First-principles data

Within PBEsol, InSnNi (Imma) is found to have a bulk modulus B0 of 86 GPa.
Within optB88-vdW, Bi2AsN (P4/mmm) (remark: without LO-TO splitting) is found to have a highest phonon wavenumber at q = 0 (without LO–TO splitting) of 136 cm-1.
Within AM05, TlRbSe (R3m) is found to have an average ε∞ of 5.817 and a n_avg (long-wavelength limit, mean over directions) of 2.412.
Within rVV10, MoVTe4 (P-6m2) (remark: without LO-TO splitting) is found to have a highest phonon wavenumber at q = 0 (without LO–TO splitting) of 278 cm-1.
Te2SeSO8 (Cm) (+1% (010) biaxial strain) was studied in DD-r²SCANH, where its theoretical bandgap energy equals 5.14 eV.
AlBP2 (P3m1) (at 1.5 GPa) was studied in r2SCAN (remark: without LO-TO splitting), where its highest phonon wavenumber at q = 0 (without LO–TO splitting) equals 708 cm-1.
Within PET-OMAD-S (machine-learned potential), AlGa4ScSb6 (P3m1) (remark: without LO-TO splitting) is found to have a highest phonon wavenumber at q = 0 (without LO–TO splitting) of 317 cm-1.
NiAs-type magnesium selenide was studied in r2SCAN (remark: without LO-TO splitting), where its highest phonon wavenumber at q = 0 (without LO–TO splitting) equals 375 cm-1.
Pt6VTiSc4 (C2/m) was studied in rMS-RPBEl, where its density of states within about 0.4 eV of the Fermi energy equals 0.670 states/eV per atom, its spin polarization P close to the Fermi level equals 6.96 % and its largest single-site spin moment (m_max) equals 2.381 μ_B.
Ti2ZnSn (P4/mmm) (on the lattice of Ti2ZnAl) was studied in r2SCAN, where its average nearest-neighbor distance ⟨dNN⟩ equals 2.717 Å and its average nearest-neighbor distance at the 12-coordinate Sn site equals 2.886 Å.
HfZrRh2Sb2 (R3m) was studied in rMGGAC, where its theoretical min. direct gap equals 1.648 eV.
cubic Laves phase Ni2Hf was studied in HSE06, where its density of states within about 0.2 eV of the Fermi energy equals 0.355 states/eV per atom.
Within SevenNet-l3i5 (machine-learned potential), W5Ta (Cmmm) is found to have a formation energy of -0.08 eV atom⁻¹.
Within HSE06, TiSi2C3 (P3m1) is found to have a theoretical min. direct gap of 2.074 eV, a hole effective mass (harmonic mean over directions) of 0.680 m_e, a shear modulus (VRH average) of 93.08 GPa, a Hill-averaged Young's modulus of 243.1 GPa, a second-order elastic constant C11 of 415.0 GPa and a second-order elastic constant C12 of 113.7 GPa.
VNa3S2Se2 (Fmm2) was studied in RPA@r²SCAN, where its formation energy equals -1.15 eV atom⁻¹.
Within HSE06, PbGe2Si2 (R3m) (constrained to the SnGe2Si2 lattice) is found to have a density of states within about 0.2 eV of the Fermi energy of 0.021 states/eV per atom.
Within CHGNet 0.3.0 (machine-learned potential), CsCl-type nickel monoaluminide (under +1.5% shear between [110] and [001]) (remark: without LO-TO splitting) is found to have a highest phonon wavenumber at q = 0 (without LO–TO splitting) of 179 cm-1.
Within r²SCAN+D3(BJ), TeSe2 (C2) (-3% uniaxial strain parallel to [010]) is found to have a theoretical min. direct gap of 0.871 eV.
Within r2SCAN, In2Ga4NP4As (P1) is found to have a cell volume per atom of 20.5 Å3/atom.
NbWGe2 (P-6m2) was studied in PBEsol, where its ρ0λ averaged over transport directions equals 11.74 10⁻¹⁶ Ω m², its (ρλ)_ab equals 11.13 10⁻¹⁶ Ω m², its product of resistivity and electron mean free path along the c direction equals 13.20 10⁻¹⁶ Ω m² and its Poisson's ratio (Hill) equals 0.367.
Ni3InSn2 (P6/mmm) (+3% biaxial strain in the (0001) plane, other dimensions held) was studied in SG4 (remark: without LO-TO splitting), where its highest phonon wavenumber at q = 0 (without LO–TO splitting) equals 238 cm-1.
PtK2S2 (Immm) was studied in PBEsol, where its formation energy equals -0.97 eV atom⁻¹.
AlHgSBr (P3m1) (constrained to the HgAlSCl lattice) was studied in LDA, where its theoretical min. direct gap equals 1.681 eV.
Within PET-OMAD-S (machine-learned potential), ZnMg3O4 (P-43m) (pressurized to 16 GPa) is found to have a cell volume per atom of 10.8 Å3/atom.
Within PBE0@PBE, NaAsF6 (R-3) is found to have a theoretical bandgap energy of 8.93 eV.
Hf3NbPd2 (P4mm) was studied in r²SCAN+rVV10, where its density of states within about 0.2 eV of the Fermi energy equals 0.604 states/eV per atom.
Within HISS, epsilon-Cu3Sn (Pmmn) is found to have a density of states within about 0.2 eV of the Fermi energy of 0.185 states/eV per atom.
Within PET-MAD-S 1.6 (machine-learned potential), Mo8NbTa (P-1) is found to have a shear sound speed (polycrystalline) of 2.945 km/s and an elastic Debye temperature θD of 386.4 K.
Within r2SCAN, Ag2GeTe2S (Cmc21) (at 1 GPa) is found to have a cell volume per atom of 27.4 Å3/atom.
Ag3Nb4 (P6/mmm) was studied in r2SCAN, where its lowest Γ-point phonon frequency excluding acoustic modes (imaginary reported as negative) equals 84.43 cm-1.
InAgSr (C2/m) was studied in AM05, where its density of states within about 0.2 eV of the Fermi energy equals 0.573 states/eV per atom.
When WO3 (P4/nmm) is measured, the volume is 13.83 Å³/atom (diffraction). Within PBEsol, tungsten trioxide (P2_1/c) is found to have a cell volume per atom of 13.6 Å3/atom.